At the r²SCAN+rVV10 level, HfTiS₂Se₂ in P-3m1 shows a density of states within about 0.4 eV of the Fermi energy of 0.299 states/eV per atom.
Experimentally, ZnO (P63mc) has a highest zone-centre phonon of 552 cm⁻¹ (the silent B1 mode, at 10 K, by inelastic neutron scattering, on a single crystal). At the DFT-LDA level, zinc oxide ((10-10)-plane biaxial strain: -3%) (remark: without LO-TO splitting) shows a highest-frequency Γ mode without LO–TO splitting of 560 cm^-1.
According to DFT (PBEsol), Zr₃MoIn₂C₂ in P3m1 has a formation enthalpy of -0.6 eV atom⁻¹.
At the DFT (PBEsol) level, Mg₂Zn₃S₂Te₃ in R3m shows a min. optical phonon freq. at Γ (imag. as negative) of 25.73 cm^-1.
At the DFT (PBEsol) level, gadolinium niobate in I4₁/amd (in the GdVO₄ lattice) (remark: without LO-TO splitting) shows a highest-frequency Γ mode without LO–TO splitting of 958 cm^-1.
At the HSE06 hybrid DFT level, strontium aluminum tantalate in R-3 shows a formation enthalpy of -3.2 eV atom⁻¹.
According to rSCAN, YAgGa in P-6m2 has a calculated bandgap energy of 0.0 eV.
At the r2SCAN meta-GGA level, LaCu in R-3m (on the lattice of SrCu) shows a phonon-limited in-plane resistivity ρ_ab at 300 K of 77.68 μΩ cm, a phonon contribution to the c-axis resistivity at 300 K of 189.8 μΩ cm, a λ of 0.574 and an electron mean free path at 300 K of 2.670 nm.
At the B3PW91 level, ScGaN₂ in R3m shows a calculated minimum direct band gap of 3.694 eV.
Experiment gives GaAs (F-43m) a volume of 22.59 Å³/atom (diffraction). According to DFT (PBEsol), WZ gallium arsenide has a volume per atom of 23 A^3/atom.
According to SevenNet-0 (machine-learned potential), Ba2AgAuAs2 in P-6m2 has an elastic modulus C44 of 16.20 GPa, a ν_VRH of 0.314, a v_L (polycrystal) of 3.146 km/s, a polycrystalline shear wave velocity of 1.637 km/s and a Debye temperature Θ_D from the average sound velocity of 178.5 K.
At the r2SCAN meta-GGA level, Cu₂MgSnSSe₃ in Cm (in the Cu₂CdSnSSe₃ lattice) (remark: without LO-TO splitting) shows a highest-frequency Γ mode without LO–TO splitting of 317 cm^-1.
At the PET-MAD-S 1.6+D3(BJ) (machine-learned potential) level, La₂SeF₂Cl₂ in R-3m (+1.2% [1-100] uniaxial strain) shows a strain energy per atom of 0.983 meV/atom and a uniaxial normal stress (compression negative) of 1.129 GPa.
According to r2SCAN meta-GGA, Ag₅Pt in Pmmm has a min. optical phonon freq. at Γ (imag. as negative) of 45.19 cm^-1.
At the TM level, Y₂TeS in R3m (remark: doubtful: the average over energy may be far from the value at the Fermi level itself, and can even change the other way) shows a density of states within about 0.2 eV of the Fermi energy of 0.186 states/eV per atom.
At the DFT (PBEsol) level, Hf₄Zr in I4/m shows a formation enthalpy of 0.1 eV atom⁻¹.
At the r2SCAN meta-GGA level, Ti₄ZnInN₂ in P-6m2 shows a length of lattice vector a of 3.043 Å, a c of 13.62 Å, a crystal density of 6.077 g/cc, a mean nearest-neighbor separation of 2.282 Å, a shortest N–X distance (X in the first shell) of 2.078 Å and a longest N–neighbour distance in the first coordination sphere of 2.085 Å.
According to WC, TaNi2Al in Fm-3m (-0.5% biaxial strain in the (001) plane) has a density of states within about 0.2 eV of the Fermi energy of 0.583 states/eV per atom and a ⟨v_F⟩ of 3.607 10⁵ m/s.
At the r2SCAN meta-GGA level, Co₂RhNi₃Mg₆ in Immm shows a volume per atom of 14 A^3/atom.
At the MACE-MPA-0 (machine-learned potential) level, BaAu₂Sn₂ in I4/mmm shows a min. optical phonon freq. at Γ (imag. as negative) of 35.75 cm^-1.
According to SevenNet-l3i5 (machine-learned potential), Sc₂In₂S in R-3m has a volume per atom of 22 A^3/atom.
When In0.25Ga0.75N (alloy, wurtzite, P63mc) is measured, the band gap is 2.71 eV (film, spectroscopic ellipsometry). At the rSCAN level, InGa3N4 in R3m shows a calculated minimum direct band gap of 0.936 eV.
According to r²SCAN+SOC, La₂PtAgZn₄ in Amm2 has a density of states within about 0.2 eV of the Fermi energy of 0.515 states/eV per atom.
At the HISS level, ZrSn2S2Se4 in C2/m (at 2 GPa) shows a calculated minimum direct band gap of 1.530 eV.
According to DFT (PBEsol), HfPt2Ni in I4/mmm has a bulk resistivity at room temperature of 14 μΩ cm.
According to r²SCAN-L, Ga₅N₂As₃ in R3m has a density of states within about 0.2 eV of the Fermi energy of 0.098 states/eV per atom.
According to DFT (PBEsol), B₅N₄As in I-4m2 (remark: without LO-TO splitting) has a highest-frequency Γ mode without LO–TO splitting of 1095 cm^-1.
At the DFT (PBEsol) level, VRuCoPt in Pmmm (remark: doubtful: the cell and its end members may not have kept one structure) shows an E_mix (ref. VRuPt₂ and VRuCo₂, both P4/mmm) of -31.80 meV/atom.
At the r²SCAN+rVV10 level, MoCr₇ in I4/mmm shows a density of states within about 0.2 eV of the Fermi energy of 0.612 states/eV per atom.
According to SOGGA, Pd₃Cu₂Ge in Cmmm (-2% [010] uniaxial strain) has a density of states within about 0.2 eV of the Fermi energy of 0.257 states/eV per atom, a strain energy per atom of 2.100 meV/atom and a uniaxial normal stress (compression negative) of -2.540 GPa.
At the SG4 level, CaCdOSe in P6₃mc shows a min. optical phonon freq. at Γ (imag. as negative) of 44.73 cm^-1.
At the r2SCAN meta-GGA level, orthorhombic bismuth metasilicate in Cmc2₁ (remark: without LO-TO splitting) shows a highest-frequency Γ mode without LO–TO splitting of 1032 cm^-1.